Computed values

According to DFT-PBE, scandium bismuth gallium oxide (ScBi₂GaO₆) (space group R3) (-1% uniaxial strain along [0001]) has a volume of 13.3 Å³/atom.

According to r²SCAN+D3(BJ), AsI3 (space group R-3) (at 1.5 GPa) has a volume of 34.5 Å³/atom. Measurements on AsI3 (R-3) at ambient pressure find a volume of 40.19 Å³/atom (diffraction).

At the DFT-PBE level, Nb2MnSi6 (space group C222) (+3% biaxial strain in the (001) plane) shows a volume of 14.5 Å³/atom.

According to DFT-PBEsol, FeCoNi2 (space group Pmmm) has a volume of 10.6 Å³/atom.

According to DFT-PBE, rubidium ruthenium germanide (RbRu₂Ge₂) (space group Fddd) (-1% biaxial strain in the (100) plane) has a volume of 22.1 Å³/atom.

According to rev-vdW-DF2, W2Mo2SeTe7 (space group P3m1) has a volume of 24.8 Å³/atom.

According to DFT-PBE, Fe₃GeS₄O (space group P6̄m2) (+1.2% biaxial strain in the (0001) plane) has a volume of 17.4 Å³/atom.

According to CHGNet 0.3.0 (machine-learned potential), GaGeSbSe4 (space group I-4m2) (at 6 GPa) has a volume of 22.3 Å³/atom.